First-principles data

Within DFT (PBEsol), Ru3 Si2 Y1 (P6/mmm) is found to have an energy of formation of -0.7 eV/atom. Within r2SCAN meta-GGA, S4 Sr1 Ta2 (Pmm2) is found to have an energy of formation of -1.6 eV/atom. Within r2SCAN meta-GGA, Ga1 Yb1 Zn1 (P6_3/mmc) is found to have an energy of formation of -0.5 eV/atom. Ga7 P9 Zn2 (Imm2) was studied in r2SCAN meta-GGA, where its energy of formation equals -0.4 eV/atom. Within r2SCAN+rVV10, Cl4 K1 Rb2 Tl1 (R-3m) is found to have an energy of formation of -2.0 eV/atom. Pt2Ge6Ir2S7 (Cmc21) was studied in r2SCAN meta-GGA, where its energy of formation equals -0.6 eV/atom. Cd1 Mg1 P2 Zn1 (P2/m) was studied in r2SCAN meta-GGA, where its energy of formation equals -0.4 eV/atom. Within r2SCAN+rVV10, Cs2CuCl7 (I4/mmm) is found to have an energy of formation of -1.3 eV/atom. Within r2SCAN+rVV10, Ca1 I3 Tl1 (R-3) is found to have an energy of formation of -1.4 eV/atom. defect chalcopyrite CdAl2Te4 was studied in r2SCAN meta-GGA, where its energy of formation equals -0.6 eV/atom. Bi2 Br2 O4 Te1 (Imm2) was studied in r2SCAN+rVV10, where its energy of formation equals -1.1 eV/atom. Within r2SCAN meta-GGA, B4 V1 (Immm) is found to have an energy of formation of -0.3 eV/atom. Within r2SCAN meta-GGA, Al1 Li3 (Pm-3m) is found to have an energy of formation of 0.0 eV/atom. Sn1 Sr3 Te4 (Fmm2) was studied in r2SCAN+rVV10, where its energy of formation equals -1.6 eV/atom. Within r2SCAN+rVV10, Au4 K1 Rb1 (Cmcm) is found to have an energy of formation of -0.2 eV/atom. Within r2SCAN meta-GGA, Li5AlSe (P4/mmm) is found to have an energy of formation of -0.6 eV/atom. Within r2SCAN+rVV10, Br4 Gd2 S2 Sn1 (P-3m1) is found to have an energy of formation of -1.7 eV/atom. Ba1 Co2 Ge2 O7 (C2/c) was studied in r2SCAN meta-GGA, where its energy of formation equals -1.9 eV/atom. H1 N1 Sr2 (R-3m) was studied in r2SCAN+rVV10, where its energy of formation equals -0.8 eV/atom. Mo1 O3 (R-3c) was studied in r2SCAN meta-GGA, where its energy of formation equals -1.9 eV/atom. In experiments on Mo1 O3 (orthorhombic Mo1 O3 type, Pnma), the formation enthalpy is -1.955 eV/atom (298 K). In1 O4 Rb1 Si1 (Pna2_1) was studied in r2SCAN+rVV10, where its energy of formation equals -2.4 eV/atom. cooperite (PtS) was studied in r2SCAN meta-GGA, where its energy of formation equals -0.5 eV/atom. Experimentally, PtS (P42/mmc) has a formation enthalpy of -81.6 kJ/mol (cooperite). Within r2SCAN meta-GGA, Ti2TaC3 (Immm) is found to have an energy of formation of -1.0 eV/atom. Within r2SCAN meta-GGA, LaMgNi3Cu (R3m) is found to have an energy of formation of -0.2 eV/atom. Within r2SCAN meta-GGA, H2 O4 Rb1 Ta1 (P31m) is found to have an energy of formation of -2.2 eV/atom. Ba1 H8 Mg2 Rh1 (R-3m) was studied in r2SCAN+rVV10, where its energy of formation equals -0.4 eV/atom. Nb1 Os1 Ru2 Y2 (P4/mmm) was studied in DFT (PBEsol), where its energy of formation equals -0.2 eV/atom. L12 YPt3 (Pm-3m) was studied in r2SCAN meta-GGA, where its energy of formation equals -1.1 eV/atom. Experimentally, YPt3 (Pm-3m) has a formation enthalpy of -348 kJ/mol (give or take 0.021, by direct synthesis calorimetry). Within HSE06+D3, Cu4CdSeI4 (I-4m2) is found to have an energy of formation of -0.3 eV/atom. Hf1 Os1 Te1 (F-43m) was studied in rev-vdW-DF2, where its energy of formation equals -0.3 eV/atom. Within r2SCAN+D4, Al1 Cl7 Se1 (R3m) is found to have an energy of formation of -1.1 eV/atom. Ru2HfGa (Fm-3m) was studied in r2SCAN meta-GGA, where its energy of formation equals -0.6 eV/atom.